Calculated properties

[DFT (r2SCAN)] LaAgZn2 (R3m): resistivity from phonons at 300 K (in the basal plane) = 51.54 μΩ cm, resistivity from phonons at 300 K (along c) = 224.3 μΩ cm, electron-phonon coupling constant λ = 1.249, electrons' mean free path at 300 K = 2.518 nm
[DFT (PBEsol)] Ta2Nb3CN4 (P-6m2): density of states within about 0.2 eV of the Fermi level = 0.294 states/eV per atom, shear modulus (Hill average) = 215.4 GPa, Young's modulus (Hill average) = 532.2 GPa, elastic constant C11 = 590.5 GPa, elastic constant C12 = 228.5 GPa, elastic constant C13 = 141.1 GPa
[AM05] Mo2WB6 (R-3m): formation energy = -0.31 eV/atom
[v2-sregTM] Cs3RbS2 (P-4m2): electron effective mass = 0.36 m_e
[PET-MAD-S 1.6 (machine-learned potential)] Sn2Au4SbBi (I4/mmm) (remark: without LO-TO splitting): highest zone-center phonon = 128 cm-1
[DFT-LDA] MoSSe (P21/m), using the SnSSe cell parameters: magnetic moment = 0.00 μB/atom
[hybrid DFT (HSE06)] In2S3 (R-3c), -3% (11-20) biaxial strain, out-of-plane dimension fixed: calculated band gap = 1.93 eV [experiment: unstrained In2S3 (β, I41/amd): band gap 2.0 eV]
[vdW-DF3-opt2] SnSe (Fmm2) (remark: doubtful): volume = 28.7 Å³/atom [experiment: SnSe (Fm-3m): volume 27.27 Å³/atom (diffraction)]